| compound | space group | system | experiment | theory | remark | result |
|---|---|---|---|---|---|---|
| AuI | No. 138 | (001)-plane biaxial strain: +4.5% | - | DFT-LDA | - | computed smallest direct gap 1.635 eV |
| Co2CuAl2 | R-3m | -3.6% biaxial strain in the (0001) plane, other dimensions held | - | DFT (PBEsol) | - | net magnetic moment 0.3 μB per atom |
| SnTiSr2O6 | No. 123 | uniaxial [100] strain of +0.5% | - | DFT (PBE) | - | computed smallest direct gap 3.046 eV |
| CoTiF6 | Fm-3m | -3% biaxial strain in the (001) plane | - | r2SCAN meta-GGA | not the ground state; doubtful: the cells may be in different spin or electronic states, so their differences needn't come from the stated change | energy relative to the unstrained cell -22.71 meV/atom |
| Na4HgP2 | R-3m | - | highest zone-centre phonon 350 cm⁻¹ (powder, far-infrared absorption) | DFT (PBEsol) | without LO-TO splitting | highest zone-center phonon frequency 339 cm⁻¹ |
| MgSiN2 | P3m1 | - | MgSiN2 (Pna21): shear modulus 113 GPa (powder), Young's modulus 281 GPa (powder) | r2SCAN meta-GGA | - | shear modulus (Hill average) 90.95 GPa; Young's modulus (Hill average) 230.2 GPa; elastic constant C11 318.3 GPa; elastic constant C12 111.7 GPa; elastic constant C13 69.14 GPa |
| tetragonal WSi2 | I4/mmm | -2% biaxial strain in the (001) plane | - | DFT (PBE) | - | strain normal to the (001) plane 0.771 % |
| ordered SnZn0.5Cd1.5S0.5Se2.5 | No. 156 | - | - | PET-OMAD-S (machine-learned potential) | without LO-TO splitting | highest zone-center phonon frequency 263 cm⁻¹ |
| GdAgOSe | I41md | - | - | SevenNet-l3i5 (machine-learned potential) | - | volume 20 Å³ per atom |
| Ba2YNbO6 | Fm-3m | - | - | DFT (PBE) | - | lowest optical phonon at the zone centre (negative if imaginary) -87.78 cm⁻¹; mean electronic relative permittivity 4.800; long-wavelength refractive index (mean over directions) 2.191; birefringence (extraordinary less ordinary index) 0.000 |
| ordered Ta0.5Nb0.5P | No. 44 | (001)-plane biaxial strain: +1.5% | - | r2SCAN meta-GGA | - | longest distance from Nb to its first shell of neighbours 2.563 Å; strain normal to the (001) plane -1.305 % |
| Cu | No. 225 | - | volume 11.81 Å³/atom (diffraction) | rev-vdW-DF2 | - | volume 12 Å³ per atom |
| ordered In0.25Ga0.25Al0.5Sb | No. 115 | - | - | r2SCAN meta-GGA | - | computed band gap 0.8 eV |
| AlTa6Sb | No. 200 | - | - | PET-OMAD-S (machine-learned potential) | - | lowest optical phonon at the zone centre (negative if imaginary) 93.39 cm⁻¹ |
| Tl2O | - | nanosheet | - | HSE06@PBE | - | electron affinity 3.8 eV |
| PdCoFe2 | No. 123 | - | - | DFT (PBE) | - | density of states within about 0.2 eV of the Fermi level 0.721 states/eV per atom; mean Fermi velocity 3.372 10⁵ m/s; spin polarisation near the Fermi level -60.03 %; largest spin moment on one atom 2.872 μB |
| NiAs-type CrSb | - | uniaxial [11-20] strain of +1% | unstrained CrSb (P63/mmc): band gap 0 eV (metallic, no gap) | r2SCAN meta-GGA | - | computed band gap 0.0 eV |
| TaTl3Se4 | No. 217 | - | - | revPBE | - | volume 34 Å³ per atom |
| InKTe2 | No. 140 | (110)-plane biaxial strain: +4.5% | - | GLLB-SC | - | mean electron effective mass 0.39 electron masses |
| zinc-blende GaN | No. 216 | - | band gap 3.24 eV (zincblende, 300 K, direct) | HSE06@PBE | - | computed band gap 3.0 eV |
| NiCuSrAs2 | No. 119 | (110)-plane biaxial strain: +1.5% | - | DFT (PBEsol) | - | volume 18 Å³ per atom |
| Co3Ir3Nb2 | No. 115 | - | - | MACE-MPA-0 (machine-learned potential) | - | volume 14 Å³ per atom |
| beta-SnSe | - | (010)-plane biaxial strain: -0.75% | unstrained SnSe (Fm-3m): volume 27.27 Å³/atom (diffraction) | DFT-LDA | - | volume 25 Å³ per atom |
| L12 AuPd3 | - | - | - | r2SCAN meta-GGA | without LO-TO splitting | highest zone-center phonon frequency 201 cm⁻¹ |